Formula, Space group, System, measured, Method, Remark, Result
tetragonal ErPO4, -, -, "highest zone-centre phonon = 1060 cm⁻¹ (single crystal, 295 K, polarised Raman scattering)", r²SCAN+rVV10, without LO-TO splitting, highest Γ-point phonon frequency 1071 1/cm
Co2FeSi, "Fm-3m, No. 225", -, "ordered moment = 1.2 μB (L2_1 full Heusler, for Co, 300 K, XMCD at L2), ordered moment = 2.6 μB (L2_1 full Heusler, for Fe, 300 K, XMCD at L2)", BEEF-vdW, -, m_spin(Co) 1.43 Bohr magnetons; m_spin(Fe) 2.88 Bohr magnetons
Cs2AgInCl6 double perovskite, "Fm-3m, No. 225", -, "volume = 28.68 Å³/atom (213 K, diffraction)", r2SCAN, -, atomic volume 29.1 A^3/atom
rock-salt TmTe, Fm-3m, 4f electrons in the valence, -, PBEsol, -, net magnetic moment μ 0.56 μB/atom
GdAlO3 perovskite, Pnma, -, "bulk modulus = 203 GPa (perovskite, isotropic aggregate)", "PBEsol, Reuss's bound at 300 K, on the crystal relaxed again in that", -, bulk modulus K 188 GPa
Ba2BiInS5, "Cmc2_1, No. 36", at the r2SCAN+rVV10 geometry, band gap = 1.55 eV, "r²SCAN+rVV10 with independent particles and HSE06's gap, where absorption reaches 1 per μm", "by direct transitions alone, 0.58 eV above the indirect gap", computed optical bandgap (E_g^opt) 2.86 eV
calcite-type FeBO3, "R-3c, No. 167", -, -, PBE, -, top Γ-point phonon frequency ν_max with the long-range dipole-dipole (LO-TO) correction 1246 1/cm
type-I clathrate Ba4Au3Ge20, -, -, volume = 23.32 Å³/atom (diffraction), r2SCAN, -, atomic volume 23.6 A^3/atom
hexagonal NiS, -, -, "a = 9.62 Å (β, hexagonal)", PBEsol, -, lattice parameter along the a axis 3.405 Å; lattice parameter c 5.075 Å
TbInO3, P63cm, -, -, LAK, -, formation enthalpy -2.92 eV/atom
wurtz-stannite Cu2CdSiS4, -, -, "band gap = 2.52 eV (powder, UV/Vis/NIR diffuse reflectance)", rev-vdW-DF2, -, computed band gap E_g 0.98 eV
helvite (Be3Mn4Si3O12S), -, -, -, rVV10, in its own antiferromagnetic order, net magnetic moment μ 0.00 μB/atom
Mg3Al2Si3O12, "Ia-3d, No. 230", -, "volume = 9.40 Å³/atom (298 K, diffraction)", r2SCAN, -, atomic volume 9.4 A^3/atom
AlSb, -, -, "shear modulus = 33 GPa (polycrystal, 298 K), Young's modulus = 83 GPa (polycrystal, 298 K), Poisson's ratio = 0.33 (zincblende), C11 = 87.7 GPa, C12 = 43.41 GPa (single crystal, 298 K)", r²SCAN+D3, -, polycrystalline shear modulus G 32.8 GPa; aggregate Young's modulus 82.7 GPa; Poisson's ratio of a randomly oriented polycrystal 0.261; C11 88.0 GPa; C12 42.4 GPa; C13 42.4 GPa
Ca5(BO3)3F, "Cm, No. 8", structure relaxed at the r²SCAN level, -, QSGW, -, computed direct gap E_g^dir 9.04 eV
Na2SrGeS4, "R3c, No. 161", -, -, HSE06, -, formation enthalpy -1.29 eV/atom
WOCl4, "I4, No. 79", -, -, PBE+D3, D3 may have made this false; the highest of several in any direction, zone-centre longitudinal optic mode frequency 885 1/cm
Cr2(SO4)3, "R-3, No. 148", -, -, AM05, in its own antiferromagnetic order, net magnetic moment μ 0.00 μB/atom
Ni2SiO4, "Fd-3m, No. 227", -, "shear modulus = 106 GPa (spinel, single crystal, 298 K), C11 = 366 GPa (spinel, single crystal, 298 K), C12 = 155 GPa (single crystal, 293 K, Brillouin spectroscopy); Ni2SiO4 (olivine, Pnma): Poisson's ratio = 0.29 (single crystal, 298 K, Hill average of single-crystal constants, Brillouin scattering)", optB86b-vdW, -, polycrystalline shear modulus G 90.2 GPa; aggregate Young's modulus 237 GPa; Poisson's ratio of a randomly oriented polycrystal 0.314; C11 344 GPa; C12 146 GPa; C13 146 GPa
chalcopyrite LiInTe2, -, -, -, r²SCAN+D3, -, formation enthalpy -0.76 eV/atom
defect chalcopyrite ZnGa2S4, -, -, -, B3LYP, -, atomic volume 22.3 A^3/atom
antifluorite Be2B, -, -, volume = 8.49 Å³/atom (diffraction), r²SCAN+D4, -, atomic volume 7.9 A^3/atom
rock-salt CrN, Fm-3m, -, -, SCAN, -, computed band gap E_g 0.65 eV
Pb2MnO4, "P-42_1c, No. 114", DFT+U geometry obtained with the r2SCAN functional, -, HLE17, -, computed band gap E_g 1.43 eV